Simulation summary

monoclinic Hf5ZrN5 (C2/m) by r²SCANh → magnetic moment 0.0 μB per atom
La2Sn2O7 (Fd-3m) by HSE06 → magnetic moment 0.0 μB per atom
orthorhombic La3SbSe2 (Immm) by r2SCAN → formation energy -2.0 eV per atom
rhombohedral yttrium oxyfluoride (R-3m) by HSE06 → calculated band gap 6.6 eV; vs measured: band gap = 7.2 eV (powder)
CuAu-ordered GaAlAs2 (P-4m2) by DD-RSH-CAM with spin-orbit coupling → calculated band gap 1.9 eV
(001)-oriented orthorhombic AgIn surface (Pnma) by RPBE → work function 3.8 eV
(111)-oriented cubic Zr4Pt2N surface (Fd-3m) by the study of adsorption in HSE06 (starting from r²SCAN's structures) → adsorption energy of H by HSE06 -1.126 eV
monoclinic K2HfI6 (C2/m) by HSE06 → calculated least direct gap 3.13 eV, calculated band gap with spin-orbit coupling 2.79 eV
cubic La12Ni6Cd (Im-3) by r2SCAN → elongation of the equilibrium shape 1, flatness of the equilibrium shape 1, mean surface energy of the equilibrium shape 0.88 J/m², formation energy of a 5 nm particle -0.068 eV per atom, sphericity of the equilibrium shape 0.98, share of the equilibrium shape on {100} 9.1 %
Cu3Si (P63/mmc), (0001) surface by r2SCAN (remark: on (0001), C next to Cu, O to Si) → barrier to splitting gaseous CO2 in r2SCAN 1.156 eV
ScB12 (Fm-3m) by r2SCAN (remark: with most of the surface rearranged) → elongation of the equilibrium shape 1, flatness of the equilibrium shape 1, mean surface energy of the equilibrium shape 2.64 J/m², formation energy of a 5 nm particle -0.067 eV per atom, sphericity of the equilibrium shape 0.97
monoclinic CsHgTe (C2/m) by HSE06 → calculated band gap 2.0 eV
orthorhombic GdNi2Ga (Pmma) by r²SCAN+rVV10 → volume 16 Å³ per atom
monoclinic Ca2Ni3O8 (C2/m) by r²SCAN+U → elongation of the equilibrium shape 1.26, flatness of the equilibrium shape 1.17, share of the equilibrium shape on its main form of face 46 %, mean surface energy of the equilibrium shape 1.31 J/m², formation energy of a 5 nm particle -1.470 eV per atom, sphericity of the equilibrium shape 0.902
(0001)-oriented rhombohedral TlCu3Se3 surface (R-3) by r2SCAN → work function 3.9 eV
triclinic ordered Ge0.3125Si0.6875 (P1) by r2SCAN → formation energy 0.0 eV per atom
(110)-oriented β-silver gallium oxide surface by r2SCAN → surface energy 0.9 J/m²
Y2Zr2N3 (C2/m), (31-1) surface by r2SCAN (remark: on (31−1), O next to Y and Zr, H to N, Y and Zr) → barrier to splitting adsorbed H2O in r2SCAN 0.11 eV
orthorhombic SrGa2B2O7 (Cmcm) by HSE06 → calculated least direct gap 6.11 eV
(10-11)-oriented rhombohedral Mg2Ir3Si surface (R-3m) by r2SCAN → work function 3.6 eV
tetragonal CoAl5 (I4/mcm), carbon interstitial defect (C_i) by r2SCAN → binding energy of one added C atom -0.78 eV, volume that one added C atom takes up 3.5 Å³, change of the cell's net moment with one C atom added 0.00 μB
rhombohedral ordered ZnTe0.5Se0.5 (R3m), lithium atom occupying a zinc lattice site (Li_Zn) by the study of a defect (r²SCAN+rVV10, against HSE06's band edges) → defect's formation energy in mid-gap, under the growth that favours it -0.17 eV
monoclinic Ca2Zr3O8 (C2/m) by DD-r²SCANH with spin-orbit coupling → calculated band gap 6.7 eV
orthorhombic YMgCo2Ni2 (Imm2) by r2SCAN → density 6.74 g/cm³, energy above competing phases 26 meV/atom, cohesive energy 4.27 eV/atom, states at Fermi level 0.42 per eV per atom
hexagonal KCdSb (P6_3/mmc) by r²SCAN+rVV10 → density 4.53 g/cm³, energy above competing phases 28 meV/atom, cohesive energy 2.17 eV/atom
cubic Sc4Ge3 (I-43d), face: (1 0 0) by r²SCAN+rVV10, with faces that a learned potential relaxed and DFT didn't → formation energy of a 5 nm particle, from slabs that a learned potential relaxed and DFT didn't -0.698 eV per atom
monoclinic BiHg4Se2Cl5 (P2_1/c) by HSE06 → calculated least direct gap 3.14 eV, calculated band gap with spin-orbit coupling 2.52 eV; vs measured: band gap = 2.53 eV (powder, diffuse reflectance)
hexagonal ZnSc4N3 (P6_3/mmc) by r2SCAN → magnetic moment 0.0 μB per atom
Mg4TeSe3 (Pmn21) by r2SCAN → magnetic moment 0.0 μB per atom
orthorhombic BaMg2O3 (Cmc2_1) by r2SCAN → formation energy -2.8 eV per atom
SrSbO3 (P21/c) by HSE06 → magnetic moment 0.0 μB per atom
La2Mo2O9 (P1), (100) surface by r2SCAN → surface energy 0.6 J/m²